Calculated properties

HSE03 gives F on the O site (site 1 of 2) in Ba<sub>2</sub>Ir<sub>3</sub>O<sub>9</sub> (I23) (1 in 18) a density of states N(E) averaged over approximately E<sub>F</sub> ± 0.4 eV of 0.304 states/eV per atom. PET-OMat-S (machine-learned potential) predicts that Sc<sub>3</sub>Rh<sub>4</sub>Cu (R-3m) has a second-order elastic constant C<sub>44</sub> of 40.65 GPa, an isotropic Poisson ratio (VRH) of 0.348, an isotropic aggregate V<sub>P</sub> of 5.010 km s⁻¹, a polycrystalline shear wave velocity of 2.418 km s⁻¹ and a Debye temperature from elastic constants of 322.4 K. N12-SX gives Cd4SeSTe2 (I-4) a hole conductivity effective mass (directional harmonic mean) of 0.296 m₀. rVV10 gives the (111) facet of fluorite-type NpH<sub>2</sub> (8.9 Å film) (remark: not the ground state) a computed band-gap energy of 0.00 eV. DFT (LDA) predicts that the (001) facet of SrP<sub>2</sub> (P2<sub>1</sub>/c) (8.9 Å film) (remark: doubtful: the cells may differ in a second way, such as a distortion that only some of them made, so their differences needn't come from the stated change) has an ionization potential of 3.79 eV. PET-OMat-S+D3(BJ) (machine-learned potential) predicts that the (100) facet of IrAsTe (Pmn2<sub>1</sub>) (5.9 Å film) has a surface formation energy of 1.65 J/m^2. DFT-r2SCAN predicts that the (010) facet of BaCaNi (P2<sub>1</sub>/m) (6.2 Å film) has a vacuum work function of 2.37 eV. SevenNet-l3i5 (machine-learned potential) predicts that ordered Cd<sub>0.4</sub>Hg<sub>0.2</sub>Mg<sub>0.4</sub>S<sub>0.8</sub>Se<sub>0.2</sub> (Imm2) has a formation energy of -0.72 eV/atom. PET-OMAD-S+D3(BJ) (machine-learned potential) gives NaLi<sub>2</sub>Ca<sub>6</sub>N<sub>3</sub>Te<sub>3</sub> (C2/m) a formation energy of -1.23 eV/atom. DFT-PBEsol predicts that the (11-20) facet of Ga<sub>2</sub>NAs (R3m) (5.4 Å film) has a surface formation energy of 0.53 J/m^2. SG4 predicts that the (110) facet of BaTa<sub>2</sub>O<sub>6</sub> (C2/m) (14.3 Å film) has an electron affinity of 2.19 eV. PET-MAD-S 1.6 (machine-learned potential) gives RuRh2Ga3 (P4/mmm) a G<sub>VRH</sub> of 82.42 GPa, a Hill Young's modulus E<sub>H</sub> of 215.2 GPa, a second-order elastic constant C<sub>11</sub> of 287.3 GPa, a second-order elastic constant C<sub>12</sub> of 142.1 GPa, a second-order elastic constant C<sub>13</sub> of 120.7 GPa and a second-order elastic constant C<sub>33</sub> of 320.6 GPa. HSEsol predicts that Se on the O site (site 1 of 3) in a sheet of AsO<sub>2</sub> (1 in 16) (remark: doubtful) has an electron affinity of 3.87 eV. WC predicts that Zn<sub>3</sub>Al<sub>3</sub>Ga<sub>2</sub> (R-3m) has a mean atomic volume of 16.0 Å^3/atom. r2SCAN+D3(BJ)-ATM gives Sb<sub>3</sub>AsS<sub>6</sub> (P2<sub>1</sub>/m) a computed width of the largest electronic gap close to E<sub>F</sub> of 0.446 eV and a computed energy gap between occupied and unoccupied states of 0.446 eV. DFT-r2SCAN gives a neutral missing Ta atom (next to 1 C and 2 N) in Ta<sub>4</sub>CN (C2/m) (36-atom cell) a density of states N(E) averaged over approximately E<sub>F</sub> ± 0.4 eV of 0.302 states/eV per atom. TM predicts that the (100) facet of Rb<sub>2</sub>GeBr<sub>2</sub>I<sub>2</sub> (I4/mmm) (13.6 Å film) has an electron affinity of 3.51 eV. DFT-r2SCAN gives Ge on the Si site in Nb<sub>4</sub>ZnSi (P4/mcc) (1 in 4) a ΔE<sub>sub</sub> of 0.63 eV. HSE12 gives the (010) surface of Cr4Ni (Fmmm) (7.7 Å film) a density of states N(E) averaged over approximately E<sub>F</sub> ± 0.2 eV of 0.558 states/eV per atom. rMS-RPBEl predicts that a neutral missing Ir atom in Sc<sub>2</sub>IrPd<sub>3</sub>Si<sub>4</sub> (P-4m2) (40-atom cell, from the pure elements) (remark: doubtful: it includes the strain energy of another functional's geometry) has a formation energy E<sub>f</sub> of 2.64 eV. DFT-r2SCAN predicts that Mn substituting for In (site 1 of 2) in InSb (Cmcm) (8.33% Mn) has a density of states N(E) averaged over approximately E<sub>F</sub> ± 0.4 eV of 0.366 states/eV per atom, a spin polarization P close to the Fermi level of -0.68 %, a total spin magnetic moment of the cell of 4.67 μ_B and a largest on-site spin moment of 4.635 μ_B. DFT-PBEsol gives the (110) facet of FeCoNi<sub>3</sub> (I4mm) (3.5 Å film) a surface formation energy of 2.70 J/m^2. PBEsol+DMFT predicts that CrAl2 (I41/amd) has a largest local d moment surviving at long times in the paramagnet of 2.579 μ_B and a largest instantaneous d-electron local moment of 3.069 μ_B. r2SCAN+D3(BJ) predicts that As on the Ga site in chalcopyrite CuGaTe<sub>2</sub> (1 in 8) has a computed width of the largest electronic gap close to E<sub>F</sub> of 0.671 eV and a computed energy gap between occupied and unoccupied states of 0.671 eV. In experiments on undoped CuGaTe2 (chalcopyrite, I-42d), the band gap is 1.23 eV. DFT-r2SCAN predicts that Zn on the Au site in CsCl-type CsAu (Pm-3m) (1 in 16) has a computed width of the largest electronic gap close to E<sub>F</sub> of 1.286 eV and a computed energy gap between occupied and unoccupied states of 0.000 eV. Measurements on undoped CsAu (Pm-3m) find an optical gap of 2.6 eV (optical absorption). MACE-MPA-0 (machine-learned potential) predicts that a neutral missing Au atom in LaAuS<sub>2</sub> (Pmma) (32-atom cell, from the pure elements) has a formation energy E<sub>f</sub> of 0.79 eV. DFT-PBEsol gives neutral Ga on the Ca site in CaPtGa (P-6m2) (36-atom cell) a density of states N(E) averaged over approximately E<sub>F</sub> ± 0.4 eV of 0.544 states/eV per atom. DFT-r2SCAN predicts that a neutral missing Cu atom (7-fold site) in ordered YCuGe<sub>0.5</sub>Sn<sub>0.5</sub> (P3m1) (24-atom cell) has an average nearest-neighbor outward relaxation at the defect site of -0.049 Å and a largest atomic shift in the host crystal of 0.128 Å. DFT (LDA) predicts that Bi substituting for Ge in Cu2GeS3 (Imm2) (1 in 5) (remark: doubtful: it includes the strain energy of another functional's geometry) has a ΔE<sub>sub</sub> of 0.88 eV. MACE-MPA-0+D3(BJ) (machine-learned potential) predicts that the (11-20) facet of YAgSe<sub>2</sub> (P-3m1) (8.0 Å film) has a surface formation energy of 0.89 J/m^2. r2SCAN+D3(BJ)-ATM predicts that a neutral S vacancy (site 2 of 5) in Ta2W3S5Se5 (Cm) (30-atom cell) has a density of states N(E) averaged over approximately E<sub>F</sub> ± 0.4 eV of 0.292 states/eV per atom. DFT-PBEsol gives Zr on the Sr site in SrWO<sub>4</sub> (C2/c) (1 in 4) a lattice parameter along the a axis of 7.304 Å, a unit-cell parameter b of 11.18 Å, a lattice parameter c of 5.149 Å, an average of the 8 shortest interatomic distances from the doping site of 2.211 Å and a relative variation of the volume per atom of -11.15 %.